DFT results

Mg2PBr (P3m1, No. 156) was studied in SevenNet-l3i5 (machine-learned potential) (remark: without LO-TO splitting), where its top optical phonon equals 295 cm-1.
KNaH2S2 (Pm) (-1% biaxial strain in the (001) plane) was studied in DFT (PBE), where its energy relative to the unstrained cell equals 0.234 meV/atom and its mean in-plane stress, positive in tension equals -0.181 GPa.
Within DFT (r2SCAN), B2 PtMn (Pm-3m) (remark: not the ground state) is found to have a density of states within about 0.2 eV of the Fermi level of 0.435 states/eV per atom, a mean Fermi velocity of 7.646 10⁵ m/s, a spin polarisation near the Fermi level of -32.68 % and a largest spin moment on one atom of 3.981 μB. As measured, PtMn (P4/mmm) has an ordered moment of 4.3 μB (powder, for Mn, 295 K, neutron diffraction).
Within rev-vdW-DF2, MoSTe (P3m1, No. 156) ((0001) biaxial strain, ε = +0.5%) is found to have a volume of 21.7 Å³/atom.
Sn2CGe (P-4m2, No. 115) was studied in DFT (PBEsol), where its energy of formation equals 0.63 eV/atom.
Within PBE+D3(BJ), In2PBr (Pmn2_1, No. 31) (+1.5% [100] uniaxial strain) is found to have a lattice constant a of 3.915 Å, a lattice constant b of 11.19 Å, a lattice constant c of 5.433 Å, a density of 4.752 g/cm³, a mean distance to the nearest neighbour of 2.668 Å and a shortest distance from Br to its first shell of neighbours of 2.767 Å.
CdZnTe2 (R3m) (-1.5% biaxial strain in the (0001) plane) was studied in DFT (PBEsol), where its computed band gap equals 0.79 eV.
Within r²SCAN+SOC, Bi2GaAl (P4/mmm, No. 123) is found to have a computed band gap of 0.00 eV.